DFT results

L12 NbRh3
functional: DFT-r2SCAN
volume per atom: 14.4 Å3/atom
experimental value: volume = 14.43 Å³/atom (diffraction)

Rb4Au2BrCl (space group P2/m, monoclinic)
functional: r2SCAN+rVV10
volume per atom: 38.9 Å3/atom

Sr2Mo0.25Fe0.75O4 (space group Immm, orthorhombic), randomly substituted solid solution
functional: r2SCAN+U
volume per atom: 13.8 Å3/atom

La4Zr3O12 (space group P1, triclinic)
functional: DFT-r2SCAN
volume per atom: 14.7 Å3/atom

SmScHgTl (space group F-43m, cubic)
functional: DFT-r2SCAN
volume per atom: 25.0 Å3/atom

corundum-type Ga2O3
functional: DFT-r2SCAN
volume per atom: 9.6 Å3/atom
experimental value: Ga2O3 (C2/m): volume = 10.44 Å³/atom (273 K, diffraction)

La1.5Gd0.5O3 (space group P-3m1, trigonal), randomly substituted solid solution
functional: DFT-r2SCAN
volume per atom: 15.9 Å3/atom

triclinic WO3 (space group P-1, triclinic)
functional: DFT-r2SCAN
volume per atom: 13.4 Å3/atom
experimental value: volume = 13.19 Å³/atom (diffraction)

In0.5Ga0.5N (space group P63mc), random alloy
functional: DFT-r2SCAN
volume per atom: 13.3 Å3/atom

Ba3SiF (space group C2/m, monoclinic)
functional: r2SCAN+rVV10
volume per atom: 36.5 Å3/atom

Co21Ga1.5Cr0.5B6 (space group Fm-3m), random alloy
functional: DFT-r2SCAN
volume per atom: 9.7 Å3/atom

Al17O21N3 (space group P1, triclinic)
functional: DFT-r2SCAN
volume per atom: 9.2 Å3/atom

Ag2Zn0.75Fe0.25SiS4 (space group Pc, monoclinic), randomly substituted solid solution
functional: DFT-r2SCAN
volume per atom: 20.8 Å3/atom

Ca3GeO0.75N0.25 (space group Pm-3m, cubic), randomly substituted solid solution
functional: DFT-r2SCAN
volume per atom: 21.1 Å3/atom

Ga0.867Ir0.133As (space group F-43m, cubic), randomly substituted solid solution
functional: DFT-r2SCAN
volume per atom: 22.5 Å3/atom

Fe0.75Mn0.25Pd (space group P4/mmm), random alloy
functional: DFT-r2SCAN
volume per atom: 14.1 Å3/atom

CoHfCl6 (space group C2/c, monoclinic)
functional: r2SCAN+U+rVV10
volume per atom: 24.4 Å3/atom

Ca2NiRuO6 (space group C2/m)
functional: DFT-r2SCAN
volume per atom: 11.0 Å3/atom

FeTaTe3 (space group P21/m, monoclinic)
functional: r2SCAN+rVV10
volume per atom: 26.8 Å3/atom
experimental value: FeTaTe3 (P21): volume = 25.28 Å³/atom (diffraction)

MgTi0.875Ge0.125O3 (space group R-3, rhombohedral), randomly substituted solid solution
functional: DFT-r2SCAN
volume per atom: 10.2 Å3/atom

AlP0.108As0.892 (space group F-43m), random alloy
functional: DFT-r2SCAN
volume per atom: 22.6 Å3/atom

C2H3BF4LiN (space group P21/c, monoclinic)
functional: r2SCAN+rVV10
volume per atom: 10.8 Å3/atom
experimental value: volume = 11.87 Å³/atom (110 K, diffraction)

ErZn11Al (space group C2/m, monoclinic)
functional: DFT-r2SCAN
volume per atom: 15.2 Å3/atom

Ga1.25Rh0.75Se3 (space group Cc, monoclinic), randomly substituted solid solution
functional: DFT-r2SCAN
remark: The cell didn't keep the structure that is given, since its atoms moved up to 0.9 Å from their sites, so its values are those of a distorted form
volume per atom: 23.7 Å3/atom